Calculated properties

| crystal | symmetry | system | theory | result | observed |
|---|---|---|---|---|---|
| rhombohedral ScBiS3 | R3c | - | hybrid DFT (HSE06) | lattice constant a 6.827 Å; lattice constant c 17.82 Å; density 4.851 g/cm³; mean distance to the nearest neighbour 2.593 Å; shortest distance from Bi to its first shell of neighbours 2.739 Å; longest distance from Bi to its first shell of neighbours 2.880 Å | - |
| tetragonal Nb2Mo5 | I4/mmm | +1.6% uniaxial strain along [110] | DFT (r2SCAN) | lattice constant a 3.199 Å; lattice constant c 22.34 Å; density 9.669 g/cm³; mean distance to the nearest neighbour 2.728 Å; shortest distance from Nb to its first shell of neighbours 2.758 Å; longest distance from Nb to its first shell of neighbours 2.823 Å | - |
| tetragonal In3GaAs4 | I4/mmm | +0.8% biaxial strain in the (001) plane | DFT (r2SCAN) | lattice constant a 5.661 Å; lattice constant c 11.16 Å; density 6.629 g/cm³; mean distance to the nearest neighbour 2.740 Å; shortest distance from Ga to its first shell of neighbours 2.643 Å; longest distance from Ga to its first shell of neighbours 2.831 Å | - |
| orthorhombic nitrogen (N) | Immm | - | HSE06+D3 | lattice constant a 3.658 Å; lattice constant b 4.667 Å; lattice constant c 4.999 Å; density 1.090 g/cm³; mean distance to the nearest neighbour 1.102 Å; shortest distance from N to its first shell of neighbours 1.102 Å | N2 (solid, Pa-3): density 1.03 g/cm³ (corrected to 0 K) |
| orthorhombic OsRhPtNi | Pmmm | +2.4% biaxial strain in the (010) plane | DFT (r2SCAN) | lattice constant a 3.836 Å; lattice constant b 3.697 Å; lattice constant c 3.900 Å; density 16.42 g/cm³; mean distance to the nearest neighbour 2.664 Å; shortest distance from Ni to its first shell of neighbours 2.664 Å | - |
| Ti3Nb4N7 | R-3m | at 6 GPa | DFT (r2SCAN) | lattice constant a 3.027 Å; lattice constant c 53.10 Å; density 7.249 g/cm³; mean distance to the nearest neighbour 2.148 Å; shortest distance from Ti to its first shell of neighbours 2.106 Å; longest distance from Ti to its first shell of neighbours 2.124 Å | - |
| La2CoPtO6 | P21/c | spins ferromagnetic | DFT-PBEsol | lattice constant a 5.450 Å; lattice constant b 5.786 Å; lattice constant c 9.475 Å; density 8.499 g/cm³; mean distance to the nearest neighbour 2.097 Å; β of the conventional cell 124.8 ° | La2CoPtO6 (P21/c): a = 5.574, b = 5.669 Å (130 K, time-of-flight neutron powder diffraction, on the paper's own axes) |
| beta-tellurium dioxide | - | - | HSE06+D3 | lattice constant a 5.464 Å; lattice constant b 5.591 Å; lattice constant c 12.34 Å; density 5.626 g/cm³; mean distance to the nearest neighbour 1.892 Å; shortest distance from Te to its first shell of neighbours 1.889 Å | a = 5.464, b = 5.607, c = 12.035 Å (diffraction, on the paper's own axes), density 5.7514 g/cm³ (tellurite, orthorhombic, X-ray) |
| monoclinic Mn3Fe2Co2 | Cm | - | DFT-PBEsol | lattice constant a 16.03 Å; lattice constant b 3.904 Å; lattice constant c 2.394 Å; density 8.801 g/cm³; mean distance to the nearest neighbour 2.372 Å; β of the conventional cell 96.60 ° | - |
| tetragonal Cs2HfBr5I | I4mm | +1% biaxial strain in the (110) plane | hybrid DFT (HSE06) | lattice constant a 7.993 Å; lattice constant c 11.40 Å; density 4.427 g/cm³; mean distance to the nearest neighbour 2.942 Å; shortest distance from Cs to its first shell of neighbours 3.997 Å; longest distance from Cs to its first shell of neighbours 4.045 Å | - |
| Ge4SiC | P3m1 | -1% biaxial strain in the (0001) plane | DFT (r2SCAN) | lattice constant a 3.685 Å; lattice constant c 9.288 Å; density 5.025 g/cm³; mean distance to the nearest neighbour 2.206 Å; shortest distance from Ge to its first shell of neighbours 2.009 Å; longest distance from Ge to its first shell of neighbours 2.414 Å | - |
| orthorhombic W3MoSe6Te2 | Pmm2 | - | r2SCAN+D3(BJ) | lattice constant a 3.359 Å; lattice constant b 13.41 Å; lattice constant c 5.811 Å; density 8.734 g/cm³; mean distance to the nearest neighbour 2.561 Å; shortest distance from Se to its first shell of neighbours 2.522 Å | - |
| monoclinic NbMn2Te6 | C2/m | +0.8% biaxial strain in the (010) plane | rVV10 | lattice constant a 15.17 Å; lattice constant b 3.764 Å; lattice constant c 9.032 Å; density 6.619 g/cm³; mean distance to the nearest neighbour 2.685 Å; shortest distance from Mn to its first shell of neighbours 2.648 Å | - |
| cubic Na3AuTe2 | I4132 | +1.2% uniaxial strain along [111] | hybrid DFT (HSE06) | lattice constant a 11.43 Å; density 4.638 g/cm³; mean distance to the nearest neighbour 2.895 Å; shortest distance from Na to its first shell of neighbours 3.185 Å; longest distance from Na to its first shell of neighbours 3.575 Å; mean transverse strain -0.338 % | - |
| tetragonal Ta3Nb4Fe | P4/mmm | spins ferromagnetic | DFT-PBEsol | lattice constant a 3.210 Å; lattice constant c 12.91 Å; density 12.11 g/cm³; mean distance to the nearest neighbour 2.763 Å | - |
| hexagonal Hf6Sn2As | P-62m | - | DFT (r2SCAN) | lattice constant a 7.564 Å; lattice constant c 3.807 Å; density 12.18 g/cm³; mean distance to the nearest neighbour 2.827 Å | - |
| hexagonal Hf3IrCu2Al3 | P-62m | at 12 GPa | DFT (r2SCAN) | lattice constant a 6.326 Å; lattice constant c 3.977 Å; density 11.27 g/cm³; mean distance to the nearest neighbour 2.525 Å | - |
| monoclinic CdClI | C2/m | - | rev-vdW-DF2 | lattice constant a 13.95 Å; lattice constant b 4.129 Å; lattice constant c 6.883 Å; density 4.969 g/cm³; mean distance to the nearest neighbour 2.744 Å; β of the conventional cell 112.1 ° | - |
| orthorhombic In3S4 | Cmmm | - | DFT (r2SCAN) | lattice constant a 7.789 Å; lattice constant b 10.66 Å; lattice constant c 3.836 Å; density 4.930 g/cm³; mean distance to the nearest neighbour 2.649 Å; shortest distance from S to its first shell of neighbours 2.637 Å | - |
| BaSrPBr | R3m | - | DFT (r2SCAN) | lattice constant a 4.578 Å; lattice constant c 22.95 Å; density 4.016 g/cm³; mean distance to the nearest neighbour 3.154 Å | - |
| monoclinic Mg2HgZnS4 | Cm | -1.5% biaxial strain in the (010) plane | hybrid DFT (HSE06) | lattice constant a 13.02 Å; lattice constant b 4.056 Å; lattice constant c 6.864 Å; density 4.119 g/cm³; mean distance to the nearest neighbour 2.398 Å; shortest distance from Zn to its first shell of neighbours 2.332 Å | - |
| Cd4HgSe2Te3 | R3m | +3.6% uniaxial strain along [11-20] | hybrid DFT (HSE06) | lattice constant a 4.513 Å; lattice constant c 54.98 Å; density 5.971 g/cm³; mean distance to the nearest neighbour 2.739 Å; shortest distance from Cd to its first shell of neighbours 2.666 Å; longest distance from Cd to its first shell of neighbours 2.847 Å | - |
| monoclinic MnV2O2F8 | C2/m | at 1 GPa | rev-vdW-DF2 | lattice constant a 8.447 Å; lattice constant b 6.546 Å; lattice constant c 7.267 Å; density 3.127 g/cm³; mean distance to the nearest neighbour 1.781 Å; mean distance from the Mn site to its 6 nearest neighbours 2.050 Å | - |
| C3Si | Pmma | +3% biaxial strain in the (001) plane | hybrid DFT (HSE06) | lattice constant a 2.873 Å; lattice constant b 2.884 Å; lattice constant c 8.004 Å; density 3.211 g/cm³; mean distance to the nearest neighbour 1.716 Å; shortest distance from C to its first shell of neighbours 1.672 Å | - |
| monoclinic zirconia | P21/c | -1.5% uniaxial strain along [001] | DFT (r2SCAN) | lattice constant a 5.150 Å; lattice constant b 5.259 Å; lattice constant c 5.252 Å; density 5.826 g/cm³; mean distance to the nearest neighbour 2.091 Å; shortest distance from O to its first shell of neighbours 2.061 Å | ZrO2 (P21/c): a = 5.147, b = 5.205, c = 5.319 Å (powder XRD, on the paper's own axes); unstrained ZrO2 (baddeleyite, P21/c): density 5.85 g/cm³ |
| monoclinic SrCaSnGeSe4 | P2/m | - | hybrid DFT (HSE06) | lattice constant a 7.348 Å; lattice constant b 4.243 Å; lattice constant c 7.385 Å; density 4.853 g/cm³; mean distance to the nearest neighbour 2.984 Å | - |
| triclinic C6H16B2Cl4N2 | P-1 | +4.5% biaxial strain in the (001) plane | HSE06+D3 | lattice constant a 6.699 Å; lattice constant b 7.252 Å; lattice constant c 7.671 Å; density 1.458 g/cm³; mean distance to the nearest neighbour 1.248 Å; shortest distance from C to its first shell of neighbours 1.084 Å | - |
| orthorhombic Ta11Cr | Cmmm | at 8 GPa | DFT (r2SCAN) | lattice constant a 4.573 Å; lattice constant b 13.70 Å; lattice constant c 6.489 Å; density 16.68 g/cm³; mean distance to the nearest neighbour 2.756 Å; shortest distance from Cr to its first shell of neighbours 2.714 Å | - |
| cubic TaCo2 | Fd-3m | -4.5% uniaxial strain along [111] | DFT-PBEsol | lattice constant a 6.604 Å; density 13.82 g/cm³; mean distance to the nearest neighbour 2.410 Å; shortest distance from Co to its first shell of neighbours 2.289 Å; longest distance from Co to its first shell of neighbours 2.379 Å; mean transverse strain 1.300 % | unstrained TaCo2 (α, MgZn2 type, P63/mmc): density 12.73 g/cm³ (X-ray density, X-ray diffraction); unstrained TaCo2 (MgCu2 type, Fd-3m): a = 6.765 Å |
| trigonal Li14Mn2O9 | P-3 | +3% biaxial strain in the (0001) plane | hybrid DFT (HSE06) | lattice constant a 5.972 Å; lattice constant c 7.811 Å; density 2.416 g/cm³; mean distance to the nearest neighbour 1.914 Å; shortest distance from O to its first shell of neighbours 1.880 Å; longest distance from O to its first shell of neighbours 2.226 Å | - |
| triclinic C12H12Cl4AuN2 | P-1 | at 0.5 GPa | r2SCAN+D3(BJ) | lattice constant a 6.649 Å; lattice constant b 7.272 Å; lattice constant c 8.220 Å; density 2.492 g/cm³; mean distance to the nearest neighbour 1.306 Å; shortest distance from C to its first shell of neighbours 1.078 Å | - |
| C8H5ClN4 | P-1 | at 4.5 GPa | r2SCAN+D3(BJ) | lattice constant a 3.368 Å; lattice constant b 9.310 Å; lattice constant c 10.80 Å; density 1.993 g/cm³; mean distance to the nearest neighbour 1.214 Å; shortest distance from N to its first shell of neighbours 1.318 Å | C8H5ClN4 (P-1): a = 3.755, b = 10.098, c = 11.314 Å (187 K, X-ray diffraction, on the paper's own axes) |